LuSi2Zr (Amm2, no. 38), using the YLuSi2 cell parameters; r²SCAN+D3(BJ); D(E) averaged from about 0.2 eV below to about 0.2 eV above EF 0.446 states/eV per atom; Fermi-surface average of vF 3.998 10⁵ m/s
MnSiN2 (P63/mmc), on the lattice of MnCN2; HSE06 hybrid DFT; D(E) averaged from about 0.2 eV below to about 0.2 eV above EF 0.236 states/eV per atom; maximum local spin moment 3.998 μB
IrO2 (P42/mnm), +6.75% shear strain between [110] and [001]; HSE06 hybrid DFT; D(E) averaged from about 0.2 eV below to about 0.2 eV above EF 0.384 states/eV per atom; strain energy per atom 18.64 meV atom⁻¹; shear stress 8.393 GPa
L12 Ir3Zr (Pm-3m, no. 221); DFT-LDA; D(E) averaged from about 0.2 eV below to about 0.2 eV above EF 0.703 states/eV per atom; Fermi-surface average of vF 5.176 10⁵ m/s
CuSiP2 (I-42d); HSE06 hybrid DFT; D(E) averaged from about 0.2 eV below to about 0.2 eV above EF 0.462 states/eV per atom
IrTa2 (I4/mmm, no. 139); DFT (PBEsol); D(E) averaged from about 0.2 eV below to about 0.2 eV above EF 0.931 states/eV per atom; Fermi-surface average of vF 3.820 10⁵ m/s
Ti3NiS6 (R-3); mBEEF; D(E) averaged from about 0.2 eV below to about 0.2 eV above EF 0.338 states/eV per atom
F3InNb (Pm-3m, no. 221); DFT (PBEsol); D(E) averaged from about 0.2 eV below to about 0.2 eV above EF 1.221 states/eV per atom
LuO6RuSr2 (P4/mmm, no. 123); r2SCAN meta-GGA (remark: not the ground state); D(E) averaged from about 0.2 eV below to about 0.2 eV above EF 0.193 states/eV per atom; maximum local spin moment 1.936 μB; vs experimental value: LuO6RuSr2 (P21/c): ordered moment = 2.1 μB (powder, for Ru, neutron diffraction)
Pd3Si4 (R-3m, no. 166), (0001) in-plane biaxial strain of -2.4%; r2SCAN meta-GGA; D(E) averaged from about 0.2 eV below to about 0.2 eV above EF 0.342 states/eV per atom; strain energy per atom 11.73 meV atom⁻¹; ⟨σ∥⟩ (tension positive) -4.576 GPa
RuSiZr (P4/nmm, no. 129); DFT (PBEsol); D(E) averaged from about 0.2 eV below to about 0.2 eV above EF 0.566 states/eV per atom; E − E(Pnma) 124.8 meV atom⁻¹
ordered Ta0.2Nb0.8N (R-3m, no. 166), under 3 GPa pressure; DFT (PBEsol); D(E) averaged from about 0.2 eV below to about 0.2 eV above EF 0.453 states/eV per atom
MoPt4 (I4/mmm, no. 139); r2SCAN meta-GGA; D(E) averaged from about 0.2 eV below to about 0.2 eV above EF 0.931 states/eV per atom
ordered Mg0.875Zn0.125 (P-6m2, no. 187), ε_[1-100] = -1%, uniaxial; HSE06 hybrid DFT (remark: doubtful); D(E) averaged from about 0.2 eV below to about 0.2 eV above EF 0.318 states/eV per atom
BaVNiP2 (I-4m2), -1% biaxial strain in the (001) plane; OFR2; D(E) averaged from about 0.2 eV below to about 0.2 eV above EF 0.400 states/eV per atom; spin polarization around the Fermi energy 57.91 %; maximum local spin moment 1.115 μB
Y3Ru2Zn4 (C2/m), +2% biaxial strain in the (001) plane; r²SCAN+D3(BJ)+SOC; D(E) averaged from about 0.2 eV below to about 0.2 eV above EF 0.612 states/eV per atom
Ce2Ir3PdSi4 (P-4m2, no. 115), under 7.5 GPa pressure; r2SCAN meta-GGA (remark: doubtful: the average over energy may be far from the value at the Fermi level itself, and can even change the other way); D(E) averaged from about 0.2 eV below to about 0.2 eV above EF 0.778 states/eV per atom
Br3ClI2Rb2W (Fmm2, no. 42), ε_[100] = +1%, uniaxial; r²SCAN+SOC; D(E) averaged from about 0.2 eV below to about 0.2 eV above EF 0.946 states/eV per atom
Y2ZnSb4 (P-4m2); SCAN; D(E) averaged from about 0.2 eV below to about 0.2 eV above EF 0.328 states/eV per atom
Hf2S2Se4Ta (Cm, no. 8); DFT (PBEsol); D(E) averaged from about 0.2 eV below to about 0.2 eV above EF 0.389 states/eV per atom
Hf2NiPdSi4 (Pm, no. 6); LAK; D(E) averaged from about 0.2 eV below to about 0.2 eV above EF 0.454 states/eV per atom
Co3Fe5Ti (Imm2, no. 44); r2SCAN meta-GGA (remark: doubtful); D(E) averaged from about 0.2 eV below to about 0.2 eV above EF 0.436 states/eV per atom; spin polarization around the Fermi energy -22.48 %; maximum local spin moment 2.871 μB
ZrTeSe2 (Pm); r2SCAN meta-GGA; D(E) averaged from about 0.2 eV below to about 0.2 eV above EF 0.114 states/eV per atom
BiMnO3 (Pm-3m, no. 221); r2SCAN meta-GGA; D(E) averaged from about 0.2 eV below to about 0.2 eV above EF 0.167 states/eV per atom; spin polarization around the Fermi energy 37.87 %; maximum local spin moment 3.401 μB; vs experimental value: BiMnO3 (monoclinic perovskite, C2): ordered moment = 3.2 μB (for Mn, 20 K, neutron powder diffraction)